Simulation summary

compound & space group & system & expt. & method & volume [A^3/atom] \\
\hline
AlCo$_3$Sc$_2$ & R$\bar{3}$m, No. 166 & - & - & AM05 & 13.7 \\
MoLaNAs & P4/nmm, No. 129 & - & - & DFT (PBEsol) & 17.4 \\
CsMgRbF$_4$ & I4mm, No. 107 & - & - & r2SCAN meta-GGA & 17.4 \\
SnPb$_2$CaTe$_4$ & P4/mmm, No. 123 & under biaxial strain of -1.2% in the (001) plane & - & r2SCAN meta-GGA & 33.1 \\
RuRhPtAl3 & Amm2 & +1.5% biaxial strain in the (001) plane & - & HSE06 hybrid DFT & 13.6 \\
wurtzite InP & P63mc & - & InP (F-43m): volume 25.41 Å³/atom (diffraction) & Vashishta (force field) & 25.8 \\
BaPt4Al & F-43m & - & - & SCAN+rVV10 & 18.4 \\
Ba$_2$GaSi$_5$In$_2$ & Amm2, No. 38 & - & - & DFT (PBEsol) & 22.7 \\
Sc$_3$C$_2$ & P$\bar{3}$m1, No. 164 & - & - & DFT-LDA & 15.4 \\
SnPb$_4$STe$_4$ & R$\bar{3}$m, No. 166 & under biaxial strain of +2% in the (10$\bar{1}$0) plane & - & r²SCAN+rVV10 & 32.6 \\
CuPt & P4mm, No. 99 & - & - & vdW-DF & 14.6 \\
Si7C & Pmm2 & +1.2% uniaxial strain along [010] & - & DFT (PBEsol) & 17.2 \\
vanadium diboride & R$\bar{3}$m, No. 166 & -0.8% [0001] uniaxial strain & unstrained VB2 (P6/mmm): volume 7.82 Å³/atom (diffraction) & SevenNet-0 (machine-learned potential) & 8.5 \\
ordered Zr$_{0.5}$Ti$_{0.5}$VN$_2$ & Pmmm, No. 47 & - & - & DFT (PBEsol) & 9.6 \\
PbNi$_2$Sc & Fm$\bar{3}$m, No. 225 & - & - & SevenNet-l3i5 (machine-learned potential) & 15.8 \\
CaB$_2$HfO$_6$ & R$\bar{3}$c, No. 167 & - & - & r²SCAN+SOC & 11.3 \\
hexagonal tungsten carbide & P$\bar{6}$m2, No. 187 & - & volume 10.32 Å³/atom (diffraction) & PET-MAD-S 1.6 (machine-learned potential) & 10.5 \\
CdRbClBr$_2$ & P2$_1$/m, No. 11 & - & - & MACE-MPA-0 (machine-learned potential) & 34.6 \\
Pt$_5$PdLa$_4$Ca$_2$ & I4/mmm, No. 139 & - & - & PET-OMat-S (machine-learned potential) & 23.8 \\
Hf$_3$ScO$_2$S$_2$ & P3m1, No. 156 & - & - & DFT (PBEsol) & 13.8 \\
ordered Zn$_{0.2}$Cd$_{0.2}$Hg$_{0.6}$S$_{0.2}$Te$_{0.8}$ & Cm, No. 8 & - & - & DFT (PBEsol) & 31.0 \\
MoZn$_3$N$_4$ & Pmn2$_1$, No. 31 & under biaxial strain of -2% in the (001) plane & unstrained MoZn3N4 (Pmn21): volume 12.33 Å³/atom (295 K, diffraction) & r²SCAN+SOC & 11.8 \\
CdZn3SeTe3 & R3m & at 4 GPa & - & WC & 26.8 \\
Pt$_2$SnS$_2$Se$_4$ & C2/m, No. 12 & - & - & rVV10 & 22.5 \\